formula & symmetry & system & functional & remark & result & measured \\
\hline
boron nitride & P-6m2, hexagonal & sheet, 1 layer thick & SCAN & - & valence band maximum below the vacuum level 6.07 eV & - \\
manganese telluride & P-3m1, trigonal & Zn at the Mn position, (0001)-oriented, in-plane biaxial strain of -3%, 1 of 18 sites doped & DFT (PBE) & - & a-axis lattice constant 3.964 Å; length of lattice vector c 6.652 Å; mean dopant–neighbour distance over the 6 closest atoms 2.839 Å; change in cell volume per atom 0.325 % & - \\
beta-Ga2O3 & C2/m & (100) surface, 12.1 Å film & r²SCAN+D3(BJ) & - & electron affinity χ 4.83 eV & electron affinity = 4 eV (single crystal, (100) face, photoemission spectroscopy) \\
ZnHgSeTe(11-20) slab & P3m1, trigonal & 6.5 Å thin film & SevenNet-l3i5 (machine-learned potential) & - & surface energy γ 0.15 J m-2 & - \\
CuAl2(001) slab & C2/m, monoclinic & 13.5 Å thin film & PET-OMAD-S (machine-learned potential) & - & surface energy γ 0.84 J m-2 & - \\
RbAuCl3 & C2/m & - & DFT (PBEsol) & - & conduction-band effective mass 0.20 m₀ & - \\
orthorhombic tridymite (SiO2) & C2221 & (110) surface, 13.2 Å film & r²SCAN+rVV10 & doubtful: it includes the strain energy of another functional's geometry & surface energy γ 2.01 J m-2 & SiO2 (phase not stated): mean surface energy = 0.307 J/m² (silica) \\
A15 Nb3Sb & - & - & LAK & - & atomic volume 19.4 Å3/atom & volume = 18.19 Å³/atom (diffraction) \\
fcc aluminum(311) slab & - & 6.1 Å thin film & DFT (PBEsol) & - & surface energy γ 1.12 J m-2 & Al (fcc, Fm-3m): mean surface energy = 1.169 J/m² (polycrystal, ultrasonic measurement) \\
TiSiC2(11-20) slab & P3m1, trigonal & 6.5 Å thin film & DFT (PBE) & doubtful: it includes the strain energy of another functional's geometry & surface energy γ 1.94 J m-2 & - \\
BiSnSbTe4 & R3m, rhombohedral & - & HSE06 hybrid DFT & - & calculated lowest direct bandgap 0.478 eV & - \\
Ga2In2S3Se & P3m1, trigonal & neutral vacant In site (next to 1 Ga and 3 S), supercell size: 32 atoms & PBE+D3(BJ) & - & calculated largest Eg near the Fermi energy 0.806 eV; calculated gap between the highest occupied and lowest unoccupied levels 0.000 eV & - \\
ZnMgO2 & Pmn21, orthorhombic & - & HSE06@PBE & - & calculated Eg 3.53 eV & Mg0.5Zn0.5O (alloy): band gap = 4.5 eV (film, metastable solid solution) \\
Al2TeSe & - & sheet & PBE+D3(BJ) & doubtful & valence band maximum below the vacuum level 5.18 eV & - \\
2H-SnS2 & P-3m1 & sheet, 4 layers & PBEsol+D3(BJ) & - & reciprocal of the direction-averaged inverse hole effective mass 1.376 m₀ & - \\
Pd7PtGe4Si4 & Pm & - & r2SCAN meta-GGA & doubtful: it includes the strain energy of another functional's geometry & formation energy per atom -0.48 eV/atom & - \\